- Hg2Zn2S3Se (space group P3m1): SevenNet-l3i5 (machine-learned potential) elastic modulus C44 15.09 GPa, VRH Poisson's ratio 0.356, longitudinal sound velocity v_l (polycrystalline) 3.515 km/s, transverse elastic wave velocity in the polycrystal 1.660 km/s, θ_D from the mean sound velocity 191.9 K
- LiBiO2 (space group R-3m): SevenNet-l3i5 (machine-learned potential) elastic modulus C44 19.82 GPa, VRH Poisson's ratio 0.391, longitudinal sound velocity v_l (polycrystalline) 3.624 km/s, transverse elastic wave velocity in the polycrystal 1.533 km/s, θ_D from the mean sound velocity 215.3 K
- β-Si3N4 (space group P63/m), started as P63: PET-OMat-S (machine-learned potential) elastic modulus C44 95.03 GPa, relative energy vs. the P63/m polymorph 0.00 meV atom⁻¹; vs experiment: C44 108 GPa (single crystal, Brillouin scattering)
- β-indium monoselenide (space group P6_3/mmc): MACE-MPA-0+D3(BJ) (machine-learned potential) elastic modulus C44 8.06 GPa, VRH Poisson's ratio 0.294
- Re2CuGa (space group P4/mmm): PET-OMat-S (machine-learned potential) elastic modulus C44 152.2 GPa, VRH Poisson's ratio 0.374
- Ti4W2CN (space group P-3m1): SevenNet-0 (machine-learned potential) elastic modulus C44 47.32 GPa, VRH Poisson's ratio 0.367, longitudinal sound velocity v_l (polycrystalline) 5.787 km/s, transverse elastic wave velocity in the polycrystal 2.656 km/s, θ_D from the mean sound velocity 376.0 K
- NiCuAl2 (space group P4/mmm): MACE-MPA-0 (machine-learned potential) elastic modulus C44 92.77 GPa, VRH Poisson's ratio 0.345, longitudinal sound velocity v_l (polycrystalline) 6.061 km/s, transverse elastic wave velocity in the polycrystal 2.946 km/s, θ_D from the mean sound velocity 424.8 K
- W (space group Im-3m): DFT-LDA elastic modulus C44 145.9 GPa, VRH Poisson's ratio 0.301, longitudinal sound velocity v_l (polycrystalline) 5.293 km/s, transverse elastic wave velocity in the polycrystal 2.822 km/s, θ_D from the mean sound velocity 377.3 K; vs experiment: C44 160.7 GPa (single crystal, 300 K, adiabatic), Poisson's ratio 0.28 (bcc), longitudinal speed of sound 5410 m/s (polycrystal, drawn), transverse speed of sound 2890 m/s (298 K, annealed), Debye temperature 383 K (calorimetric, low-temperature limit)
- Zn7Se2Te5 (space group R3m): PET-OMat-S (machine-learned potential) elastic modulus C44 18.37 GPa, VRH Poisson's ratio 0.292, longitudinal sound velocity v_l (polycrystalline) 3.702 km/s, transverse elastic wave velocity in the polycrystal 2.005 km/s, θ_D from the mean sound velocity 219.8 K
- Ta2Co3Ag (space group R-3m): MACE-MPA-0 (machine-learned potential) elastic modulus C44 61.45 GPa, VRH Poisson's ratio 0.347, longitudinal sound velocity v_l (polycrystalline) 4.837 km/s, transverse elastic wave velocity in the polycrystal 2.340 km/s, θ_D from the mean sound velocity 325.4 K
- Fe3Au3O8 (space group R32): PET-OMat-S (machine-learned potential) elastic modulus C44 49.08 GPa
- BaAg2O2 (space group P-3m1): SevenNet-0 (machine-learned potential) (remark: doubtful: it relaxed to a cell whose proportions differ from the given one's by over 8%) elastic modulus C44 13.37 GPa
- Ga4Al2N5Sb (space group P3m1): SevenNet-0 (machine-learned potential) elastic modulus C44 13.07 GPa, VRH Poisson's ratio 0.331
- CdS (cadmium(II) sulfide) (space group P6_3mc), on the lattice of CdSe: Stillinger-Weber (force field) elastic modulus C44 33.65 GPa, VRH Poisson's ratio 0.181, longitudinal sound velocity v_l (polycrystalline) 4.625 km/s, transverse elastic wave velocity in the polycrystal 2.885 km/s, θ_D from the mean sound velocity 312.9 K; vs experiment: unstrained CdS (P63mc): transverse speed of sound 1.79 km/s; unstrained CdS (hexagonal, P63mc): Poisson's ratio 0.38 (293 K, polycrystal average from single-crystal data), Debye temperature 215 K; unstrained CdS (wurtzite, P63mc): C44 14.8 GPa, longitudinal speed of sound 4.24 km/s
- Re2AuGa (space group P4/mmm): PET-OMat-S (machine-learned potential) elastic modulus C44 155.1 GPa, VRH Poisson's ratio 0.336
- WCo2 (space group Fd-3m): GGA-PBEsol elastic modulus C44 186.3 GPa, highest spin moment of any atom 0.215 μ_B, VRH Poisson's ratio 0.279, longitudinal sound velocity v_l (polycrystalline) 6.111 km/s, transverse elastic wave velocity in the polycrystal 3.384 km/s, θ_D from the mean sound velocity 495.4 K
- Sc2InAlO6 (space group P-6m2): SevenNet-0 (machine-learned potential) elastic modulus C44 77.55 GPa, VRH Poisson's ratio 0.328, longitudinal sound velocity v_l (polycrystalline) 7.565 km/s, transverse elastic wave velocity in the polycrystal 3.830 km/s, θ_D from the mean sound velocity 557.6 K
- rock-salt ZrC (space group Fm-3m): GGA-PBEsol elastic modulus C44 156.6 GPa, VRH Poisson's ratio 0.207, longitudinal sound velocity v_l (polycrystalline) 8.325 km/s, transverse elastic wave velocity in the polycrystal 5.059 km/s, θ_D from the mean sound velocity 713.7 K; vs experiment: C44 159 GPa (rock salt, single crystal), Poisson's ratio 0.196, longitudinal speed of sound 8.24 km/s (298 K), Debye temperature 700 K (from elastic constants, per gram-atom of alloy)
- Na (space group Im-3m): AM05 elastic modulus C44 7.04 GPa, VRH Poisson's ratio 0.295; vs experiment: C44 4.3 GPa (bcc, single crystal), Poisson's ratio 0.342 (bcc)
- BaSrHfPbO6 (space group P42/mmc): MACE-MPA-0 (machine-learned potential) elastic modulus C44 66.42 GPa
- Ga2AlAsSb2 (space group P3m1): DFT-LDA (remark: doubtful) elastic modulus C44 31.37 GPa, VRH Poisson's ratio 0.268, Vickers hardness (empirical model) 4.971 GPa, longitudinal sound velocity v_l (polycrystalline) 4.493 km/s, transverse elastic wave velocity in the polycrystal 2.531 km/s, θ_D from the mean sound velocity 282.6 K
- TaNb4N5 (space group R-3m): PET-OMat-S (machine-learned potential) elastic modulus C44 148.4 GPa
- HfTa2MoC4 (space group R3m): MACE-MPA-0 (machine-learned potential) elastic modulus C44 229.9 GPa, VRH Poisson's ratio 0.257, longitudinal sound velocity v_l (polycrystalline) 6.955 km/s, transverse elastic wave velocity in the polycrystal 3.980 km/s, θ_D from the mean sound velocity 587.4 K
- Al3PAs2 (space group I-4m2): PET-MAD-S 1.6 (machine-learned potential) elastic modulus C44 55.10 GPa, VRH Poisson's ratio 0.252, Vickers hardness (empirical model) 6.377 GPa, longitudinal sound velocity v_l (polycrystalline) 6.231 km/s, transverse elastic wave velocity in the polycrystal 3.590 km/s, θ_D from the mean sound velocity 422.9 K